DFT results

Calculations on monoclinic O4 P1 Sm1 (P21/c) with r2SCANh yield an optical permittivity ε_opt of 3.20.

With revPBE, we obtain for hexagonal LiIO3 an optical permittivity ε_opt of 3.18. In the lab, LiIO3 (P63) shows an electronic permittivity of 3.06 (along c, measured optical dielectric tensor).

With r2SCAN+rVV10 with independent particles and HSE06's gap, we obtain for rocksalt SrSe (using the r2SCAN-rVV10 relaxed structure) an optical permittivity ε_opt of 4.70. In the lab, it shows an electronic permittivity of 4.24.

With PBE+D3, we obtain for B4 ZnO an optical permittivity ε_opt of 5.15. Experiment gives it an electronic permittivity of 3.7.

With HSE06 hybrid DFT, we obtain for hübnerite (MnWO4) an optical permittivity ε_opt of 4.60. Experiment gives it an electronic permittivity of 6.25 (monoclinic wolframite-type, single crystal, along c, 10 K, polarized infrared reflectivity).

With HSE06 hybrid DFT, we obtain for trigonal Mn4 Nb2 O9 (P-3c1) (at the r2SCAN-D3 optimized geometry) (remark: on the structure from r²SCAN+D3) an optical permittivity ε_opt of 4.69.

With r2SCAN meta-GGA, we obtain for ZrSe3 (P21/m) (on the r2SCAN+rVV10 structure) an optical permittivity ε_opt of 9.30.

With HSE06 hybrid DFT, we obtain for LiBaF3 (Pm-3m) an optical permittivity ε_opt of 2.43.

Calculations on Ba2CoWO6 (Fm-3m) (on the r2SCAN+D3 structure) with HSE06 hybrid DFT (remark: on the structure from r²SCAN+D3) yield an optical permittivity ε_opt of 4.57.

Calculations on zincblende GaAs (F-43m) (r2SCAN-optimized structure) with r2SCAN with independent particles and r2SCAN's gap yield an optical permittivity ε_opt of 11.7. Experimentally, it has an electronic permittivity of 10.9 (300 K).

With r2SCAN with independent particles and HSE06's gap, we obtain for antifluorite Mg2Si (r2SCAN-optimized structure) an optical permittivity ε_opt of 13.2. As measured, it has an electronic permittivity of 13.3 (300 K, quoted from Madelung's handbook).

With r2SCANh, we obtain for cubic F3 Sc1 (Pm-3m) an optical permittivity ε_opt of 2.05.

With B3LYP, we obtain for GdAlO3 perovskite (Pnma) an optical permittivity ε_opt of 3.88.

Calculations on beta-PbF2 (using the r2SCAN-rVV10 relaxed structure) with r2SCAN meta-GGA yield an optical permittivity ε_opt of 3.19. Measurements on it find an electronic permittivity of 2.9 (fluorite, approximate value).

With r2SCAN+D3, we obtain for rocksalt CaO an optical permittivity ε_opt of 3.53. Experimentally, it has an electronic permittivity of 3.28 (NaCl type).

Calculations on perovskite KMgF3 (Pm-3m) with r2SCAN meta-GGA yield an optical permittivity ε_opt of 2.03. When KMgF3 (Pm-3m) is measured, the electronic permittivity is 1.85 (single crystal, infrared reflectivity at room temperature).